Calculated properties

We ran hybrid DFT (HSE06) on Ca3Al2Te2O12 (P1) and found that its calculated lowest direct bandgap is 4.21 eV. We ran DFT (r2SCAN) on CsRb2Bi2Nb3O12 (R32) and found that its magnetic moment per atom is 0.0 Bohr magnetons per atom. When Be8Sn5Se10Cl16 (P-1) is calculated with DD-r2SCANH with spin-orbit coupling, the calculated bandgap is 2.2 eV. When Nb10ZnAl4 (No. 136) (compare: mixture) is calculated with RPBE, the volume calculated with the RPBE functional is 17.40 Å3/atom and the formation energy computed using the RPBE functional is -0.270 eV per atom. We ran r2SCAN+rVV10 on Al2Te2Se (Cc) and found that its volume is 30 Å3/atom. We ran hybrid DFT (HSE06) on cadmium germanium diarsenide (No. 33) and found that its calculated lowest direct bandgap is 0.58 eV and its calculated band gap with SOC is 0.51 eV. In the lab, CdGeAs2 (I-42d) shows a band gap of 0.53 eV. In the lab, CdGeAs2 (phase not stated) shows a band gap of 0.53 eV (crystalline state, from electrical measurements). When the Ag7CuAl7BTe16(121) surface (No. 3) is calculated with DFT (r2SCAN), the surface energy is 0.3 J m⁻². We ran optB86b-vdW on Dy7InI8Cl16 (No. 3) (remark: 4f moments left out) and found that its magnetic moment per atom is 0.0 Bohr magnetons per atom. We ran r2SCAN+rVV10 on AcNbO4 (No. 82) and found that its volume is 15 Å3/atom. When AlN (Pm-3n) is calculated with DFT (r2SCAN), the magnetic moment per atom is 0.0 Bohr magnetons per atom. We ran DFT (r2SCAN) on the B2 IrGa(210) surface and found that its surface energy is 1.4 J m⁻². We ran DFT (r2SCAN) on KSr7Ir4Ta4O24 (No. 1) (remark: the magnetic order is undecided) and found that its magnetic moment per atom is 0.0 Bohr magnetons per atom. When Sc4Ge2AsSe (No. 166) (treated as non-magnetic) is calculated with DFT (r2SCAN), the mass per unit volume is 4.78 g/cm³, the cohesive energy is 4.92 eV per atom and the density of states at the Fermi energy is 0.423 per eV per atom. We ran HSE06, as a correction to r2SCAN on the Ca4Bi9CdSbO30(0001) surface (No. 143) and found that its IP_HSE06 is 8.88 eV and its E_vac − EC (HSE06) is 6.11 eV. We ran r2SCAN, against HSE06's band edges on a missing O atom in neodymium orthotantalate (No. 14) (remark: 4f levels left out) and found that its oxygen vacancy donor level below the conduction band minimum is 0.89 eV and its ionisation energy of the defect's deepest level with respect to the closer band edge is 1.28 eV. When Gd2YO3BrF2 (No. 164) is calculated with r2SCAN+rVV10, the B0 is 66 GPa. When Li13Zn11N12 (No. 1) is calculated with DFT (r2SCAN), the mass per unit volume is 4.70 g/cm³, the energy above the lowest-energy combination of other phases is 29 meV atom⁻¹, the cohesive energy is 2.98 eV per atom and the density of states at the Fermi energy is 0.17 per eV per atom. When CsHf3Ru3Ir8Sb2 (No. 123) is calculated with DFT (r2SCAN), the E_form is -0.6 eV per atom. When K3In2AlTe6 (No. 140) is calculated with r2SCAN+rVV10, the shear modulus is 14 GPa and the E-modulus is 36 GPa. When V2O5 (C2/m) is calculated with r2SCAN+U+rVV10, the mass per unit volume is 3.91 g/cm³ and the energy above the lowest-energy combination of other phases is 42 meV atom⁻¹. In the lab, V2O5 (Pmmn) shows a density of 3.357 g/cm³. When KLu2Te4 (No. 166) is calculated with DFT (r2SCAN), the E_form is -1.4 eV per atom. When cerium monosilicide (No. 63) is calculated with DFT (r2SCAN), the volume is 24 Å3/atom. In the lab, CeSi (Pnma) shows a volume of 24.42 Å³/atom (diffraction). We ran the study of a defect (r2SCAN, against HSE06's band edges) on an interstitial H atom in Ga2BAs3 (No. 9) and found that its mid-gap defect formation energy in the most favourable chemical-potential limit is 1.86 eV. When Cs2Pd6B3 (No. 147) is calculated with DFT (r2SCAN), the magnetic moment per atom is 0.0 Bohr magnetons per atom. When interstitial H in LaVO3 (Pnma) is calculated with r2SCAN+U, the binding energy of an extra hydrogen atom to the host lattice is -1.60 eV, the relaxation volume Ω_rel of an interstitial hydrogen atom is 8.0 Å³ and the net spin moment change of the simulation cell after inserting one hydrogen atom is 1 μB. We ran r2SCAN+rVV10 on CdZn2S3 (No. 9) and found that its B0 is 74 GPa. When BaAgHgAlS4 (No. 82) is calculated with hybrid DFT (HSE06), the magnetic moment per atom is 0.0 Bohr magnetons per atom. We ran DFT (r2SCAN) on MnFeCo2 (No. 129) and found that its mean formation energy of a set of vacancies is 2.04 eV. We ran r2SCAN+D4 on germanium(II) selenide (No. 63) and found that its mass per unit volume is 4.74 g/cm³, its energy above the lowest-energy combination of other phases is 21 meV atom⁻¹ and its density of states at the Fermi energy is 0.07 per eV per atom. As measured, GeSe (Pnma) has a density of 5.6 g/cm³. We ran DFT (r2SCAN) on Hf26Nb2Mo4C19N13 (No. 123) and found that its shear modulus is 187 GPa and its E-modulus is 452 GPa. We ran DFT (r2SCAN) on zinc(II) carbonate (No. 91) and found that its volume is 14 Å3/atom. Experiment gives ZnCO3 (R-3c) a volume of 9.39 Å³/atom (diffraction). When Gd3CuO6 (P-1) is calculated with hybrid DFT (HSE06), the calculated lowest direct bandgap is 2.55 eV, the mass per unit volume is 7.82 g/cm³ and the energy above the lowest-energy combination of other phases is 41 meV atom⁻¹.